Calculated properties

crystal	space group	case	measured	functional	remark	result
marcasite-type OsSb₂	-	on the r2SCAN structure	optical gap = 0.21 eV (at 298 K, by diffuse reflectance)	G0W0 and the Wannier-Mott model, for the lowest exciton, which may be dark or indirect	estimated for the indirect exciton, with the direct one at 1.06 eV, and with the binding by the Wannier–Mott model	computed optical gap 0.69 eV
SrFeTeO₆	C2	-	-	r2SCAN+SOC	-	magnetic anisotropy energy density 1.26 MJ/m³; magnetocrystalline energy 0.97 meV per magnetic atom; μ₀H_a 8.4 T; hardness parameter κ 3.33; BH_max limit 28 kJ/m³
BaPdTeO6	P312	interstitial O, in equilibrium with the phases into which the crystal would decompose	-	r2SCAN with HSE06 band edges	-	defect formation energy at the valence band maximum (q = +1) 0.90 eV
V₀.₀₆₂Ge₀.₉₃₈S	Pnma	random solid solution	-	HSE06	-	computed energy band gap 1.73 eV
hexagonal WS₂(0001)/rhombohedral TlBiS₂(0001) junction	-	-	-	r2SCAN+rVV10 with HSE06 band edges	this method missed its lab check	conduction band step from TlBiS₂ to WS₂ 0.27 eV
CrSi/AlGaN₂(0001) stack	-	-	-	r2SCAN	-	energy per unit interface area 1.60 J/m²
ZrFe4P2	P42/mnm	-	-	r2SCAN+SOC	-	μ_orb of Zr (spins ∥ c) -0.020 Bohr magnetons; μ_orb of Fe (spins ∥ c) 0.064 Bohr magnetons; m_L(Zr) with spins along the a direction -0.012 Bohr magnetons; m_L(Fe) with spins along the a direction 0.056 Bohr magnetons
NASICON-type Na₄Zr₂Si₃O₁₂	-	-	-	r2SCAN	-	polaronic electron mass 1.1 m_0
BaRh₂Si₉	C2/c	-	-	HSE06+SOC	-	thermopower S at 600 K (undoped, direction of third-highest electrical conductivity) 9 uV/K; thermopower S at 900 K (undoped, direction of third-highest electrical conductivity) -24 uV/K
cubic SiGe(110)/tetragonal CuGaSe₂(110) junction	-	-	-	r2SCAN+rVV10 with dielectric-dependent hybrid r2SCAN band edges	not checked against measurements	valence band step from CuGaSe₂ to SiGe 0.57 eV; conduction band step from CuGaSe₂ to SiGe 0.27 eV
1L BiOBr supported on Sb(011̄2)	-	-	-	r2SCAN+rVV10	-	vertical separation d_z at the interface 3.453 Å
cubic Si(111) with a fluorite-type NiSi₂(111) overlayer	-	-	-	r2SCAN+rVV10	this method failed a lab check: work of separation	separation work 2.70 J/m²
SrIrGe	P4/nmm	-	-	r2SCAN+rVV10	-	ρλ along the worst axis 35.7 ×10⁻¹⁶ Ω m²
NbVNiPt	Pmmm	-	-	r2SCAN	-	V_zz at the Pt nucleus -10.0 ×10²¹ V/m²; electric field gradient asymmetry η at the platinum nucleus 0.32
monoclinic B₄C(010)/orthorhombic CaBr₂(010) junction	-	-	-	r2SCAN+rVV10 with HSE06 band edges	-	valence band step from CaBr₂ to B₄C 1.72 eV; conduction band step from CaBr₂ to B₄C -0.38 eV
BaAl2Se4	Cccm	electrons	-	HSE06+SOC	-	thermopower at 600 K for a doping level of 1e+21 cm⁻³ -76 uV/K